Calculated properties

compound  space group  case  theory  remark  result  lab value
tetragonal Cu2ZnGeTe4  #121  -  DFT (r2SCAN)  -  lattice constant a 6.032 Å; lattice constant c 11.97 Å  a = 5.999, c = 11.918 Å (powder X-ray diffraction)
orthorhombic VW5Mo6 (001)  #71  film thickness 6.6 Å  DFT (r2SCAN)  -  surface energy 3.35 J/m²  -
rhombohedral Cs3RhF6  #148  neutral rhodium self-interstitial (Rh_i), 30 atoms per supercell  WC  -  calculated gap between filled and empty levels 0.166 eV  -
Ti8Ta  I4/mmm  (100) surface, 8.7 Å film  PET-OMat-S (machine-learned potential)  -  surface energy 1.73 J/m²  -
rhombohedral NaCd4As3  #166  gallium at the cadmium position (Ga_Cd) (4-fold site), 1-in-16 replacement  r²SCAN+D3(BJ)  -  density of states within about 0.4 eV of the Fermi level 0.088 states/eV per atom  -
orthorhombic K2PtSb2 (100)  #63  film thickness 6.9 Å  DFT (PBEsol)  -  electron affinity 1.93 eV  -
MnS2O6F2  P-3  neutral S vacancy, 33-atom cell  DFT (r2SCAN)  doubtful: the result may have an error that comes from the set-up or the analysis  largest spin moment on one atom 3.018 μB  -
trigonal ordered In0.375Ga0.625Te0.125Se0.875  #156  aluminum at the gallium position (Al_Ga) (site 3 of 5), 1-in-15 replacement  r²SCAN+rVV10  -  substitution energy -0.36 eV  -
Ta9VGe6  Amm2  neutral Ta vacancy (next to 6 Ge, 7 Ta and 1 V), 32-atom cell  vdW-DF3-opt2  -  density of states within about 0.4 eV of the Fermi level 0.574 states/eV per atom  -
monoclinic ZrSn3TeS7  #6  -  MACE-MPA-0 (machine-learned potential)  doubtful: it includes the strain energy of another functional's geometry  formation energy -0.59 eV per atom  -
Cr  Im-3m  -  DFT (PBEsol)  -  density of states within about 0.4 eV of the Fermi level 0.779 states/eV per atom  -
Ba2N2F  C2/c  (010) surface, 8.2 Å film  DFT (r2SCAN)  -  mean distance to the nearest neighbour 2.080 Å; distance between the film's outermost nuclei 7.231 Å; shortest distance between two atoms 1.232 Å  -
MgZrNb2O8  P2  V substituting for Zr, 1 in 4  DFT (PBEsol)  -  net spin moment of the cell 1 μB; largest spin moment on one atom 0.773 μB  -
rhombohedral ordered Ga0.4Al0.6P0.2As0.8  #160  beryllium at the aluminum position (Be_Al) (site 2 of 3), 1-in-21 replacement  hybrid DFT (HSE06)  doubtful: it includes the strain energy of another functional's geometry  substitution energy 1.69 eV  -
La2Co2GeSi  P4mm  -  SOGGA  -  largest spin moment on one atom 0.404 μB  -
tetragonal Co4NiIn5 (110)  #123  film thickness 6.5 Å  DFT (r2SCAN)  -  density of states within about 0.2 eV of the Fermi level 0.424 states/eV per atom; spin polarisation near the Fermi level -23.90 %; largest spin moment on one atom 1.825 μB  -
Hf3NbCN2  Imm2  (010) surface, 9.0 Å film  DFT (r2SCAN)  -  work function 3.09 eV  -
cubic Cu7Sn  #225  antimony at the tin position (Sb_Sn), 1-in-4 replacement  DFT (r2SCAN)  doubtful  substitution energy 0.22 eV  -
hexagonal Co3PdNi2 (11-20)  #187  film thickness 5.1 Å  hybrid DFT (HSE06)  doubtful: the run may have ended in a false, metastable or unconverged electronic or spin state  work function 4.32 eV  -
monoclinic CuZrF6  #12  -  SevenNet-0 (machine-learned potential)  without LO-TO splitting  highest zone-center phonon frequency 596 cm⁻¹  -
chalcopyrite CdSnAs2  #122  molybdenum at the tin position (Mo_Sn), 1-in-8 replacement  DFT (PBEsol)  -  net spin moment of the cell 1.926 μB; largest spin moment on one atom 1.063 μB  -
cubic IrCoGa2  #225  neutral antisite iridium on the gallium sublattice (Ir_Ga), 32 atoms per supercell  DFT (r2SCAN)  doubtful  net spin moment of the cell 10.28 μB  -
In3Ga4AlN8  R3m  Hg substituting for In (site 2 of 3), 1 in 9  DFT (PBEsol)  doubtful  net spin moment of the cell 0.119 μB; largest spin moment on one atom 0.031 μB  -
trigonal TiNiGe  #157  neutral vacancy on the germanium sublattice (V_Ge) (next to 6 Ni and 3 Ti), 27 atoms per supercell  hybrid DFT (HSE06)  -  density of states within about 0.4 eV of the Fermi level 0.450 states/eV per atom  -